- β-NaFeO2-type zinc germanium nitride: mBJ calculated direct band gap 2.959 eV [expt.: band gap 3.2 eV (powder, diffuse reflectance at room temperature)]
- Ca2Se3 in P-1, triclinic: PBEsol ρ 4.115 g/cm³, average nearest-neighbor distance 2.764 Å, unit-cell parameter a 4.346 Å, b 5.208 Å, c-axis lattice parameter 6.017 Å, mean Ca-site bond distance (CN = 9) 3.197 Å
- LaYZn2Ga2 in P-3m1, trigonal: SevenNet-l3i5 (machine-learned potential) bulk modulus B 67 GPa
- Ta2CoCu in I4/mmm, tetragonal: PET-OMat-S (machine-learned potential) bulk modulus B 189 GPa